{"compound": "(110) L10 NiFe surface", "system": "5.2 Å film", "method": "GGA-PBEsol", "mean distance to the nearest neighbour [Å]": 2.440, "distance between the film's outermost nuclei [Å]": 3.457, "shortest distance between two atoms [Å]": 2.428}
{"compound": "KYS2 (potassium yttrium sulfide)", "space_group": "R-3m", "system": "arsenic dopant on a sulfur site (AsS), 7.14% As", "method": "GGA-PBE", "net spin moment of the cell [μB]": 0.999, "largest spin moment on one atom [μB]": 0.293}
{"compound": "AsPS3", "space_group": "P21/c", "system": "freestanding sheet, 2 layers", "method": "PBE+D3(BJ)", "electron affinity [eV]": 3.89}
{"compound": "(11-20) intermetallic NiZnSn2 surface", "space_group": "P-3m1", "system": "6.2 Å film", "method": "GGA-PBEsol", "surface energy [J/m²]": 1.04}
{"compound": "MgCdTe2", "space_group": "P3m1", "system": "(11-20) surface, 6.9 Å film", "method": "GGA-PBEsol", "surface energy [J/m²]": 0.31}
{"compound": "ordered Sc0.5Al0.5N", "space_group": "P-3m1", "system": "titanium dopant on a scandium site (TiSc) (site 1 of 2), 1 in 12", "method": "r²SCAN", "remark": "doubtful", "net spin moment of the cell [μB]": 0.279, "largest spin moment on one atom [μB]": 0.069}
{"compound": "Zr3MoN4 (zirconium molybdenum nitride)", "space_group": "P-6m2", "method": "GGA-PBE", "formation energy [eV per atom]": -1.26}
{"compound": "MgO (magnesium oxide)", "space_group": "P4/mmm", "method": "rev-vdW-DF2", "volume [Å³ per atom]": 16.1, "observed": "MgO (Fm-3m): volume 9.28 Å³/atom (77 K, diffraction)"}
{"compound": "InGaN2", "space_group": "P3m1", "system": "neutral N vacancy (next to 1 Ga and 3 In), 36-atom cell", "method": "LDA", "calculated widest gap near the Fermi level [eV]": 1.152, "calculated gap between filled and empty levels [eV]": 0.000, "observed": "In0.5Ga0.5N (alloy, wurtzite, P63mc): band gap 1.75 eV (film, 295 K, optical absorption)"}
{"compound": "LaNbO4", "space_group": "I41/a", "system": "(001) surface, 8.8 Å film", "method": "PET-OMAD-S (machine-learned potential)", "surface energy [J/m²]": 0.38}
{"compound": "SnGe5 (tin germanide)", "space_group": "Imm2", "system": "(010)-oriented surface, 12.4 Å film, hydrogen-capped", "method": "PBE+D3(BJ)", "electron affinity [eV]": 3.91}
{"compound": "(10-10) Zr2AlN MAX phase surface", "system": "5.6 Å film", "method": "r²SCAN", "work function [eV]": 4.13}
{"compound": "ScInAlN3 (scandium indium aluminum nitride)", "space_group": "Cc", "system": "zinc dopant on an aluminum site (ZnAl), 1 in 6", "method": "revPBE", "remark": "doubtful", "net spin moment of the cell [μB]": 0.000, "largest spin moment on one atom [μB]": 0.000}
{"compound": "B2NAs", "space_group": "P-4m2", "system": "sulfur dopant on an arsenic site (SAs), 10% S", "method": "GGA-PBE", "lattice constant a [Å]": 2.999, "lattice constant c [Å]": 4.262, "mean distance from the doped site to its 4 nearest neighbours [Å]": 1.939, "change in volume per atom [%]": -0.968}
{"compound": "vacancy-ordered double perovskite Rb2SnBr6", "space_group": "Fm-3m", "method": "HSE", "remark": "doubtful", "calculated widest gap near the Fermi level [eV]": 2.328}
{"compound": "SrMgSe2", "space_group": "P4/mmm", "method": "HSE", "calculated band gap [eV]": 1.79}
{"compound": "(100) ordered Ge0.5Si0.5O2 surface", "space_group": "P-421m", "system": "6.5 Å film", "method": "HSE06@PBE", "calculated smallest direct gap [eV]": 4.666}
{"compound": "Ag5SbS4", "space_group": "Cmc21", "method": "r²SCAN", "lattice constant a [Å]": 7.790, "lattice constant b [Å]": 12.39, "lattice constant c [Å]": 8.807, "density [g/cm³]": 6.168, "mean distance to the nearest neighbour [Å]": 2.487, "mean distance from Sb to its 3 nearest neighbours [Å]": 2.460, "observed": "a = 7.84, b = 12.47, c = 8.54 Å (diffraction, on the paper's own axes), density 6.2 g/cm³ (stephanite)"}
{"compound": "(010) orthorhombic PtSi surface", "space_group": "Pnma", "system": "5.4 Å film", "method": "GGA-PBEsol", "surface energy [J/m²]": 1.69}
{"compound": "ordered AlGaMg0.5Zn0.5O4", "space_group": "Imm2", "method": "r²SCAN", "volume [Å³ per atom]": 9.9}
{"compound": "PtNiGe (platinum nickel germanide)", "space_group": "Pmmn", "method": "MACE-MPA-0 (machine-learned potential)", "bulk modulus [GPa]": 176}
{"compound": "W6C5", "space_group": "C2/m", "system": "(110) surface, 4.4 Å film", "method": "r²SCAN", "remark": "doubtful: it includes the strain energy of another functional's geometry", "surface energy [J/m²]": 2.58}
{"compound": "(11-20) B2AlP2As surface", "space_group": "P3m1", "system": "7.0 Å film", "method": "GGA-PBEsol", "calculated smallest direct gap [eV]": 0.794}
{"compound": "Sb3GaSe4Te2", "space_group": "Cm", "system": "sheet, 1 layer", "method": "LDA", "remark": "doubtful", "ionization energy [eV]": 5.06}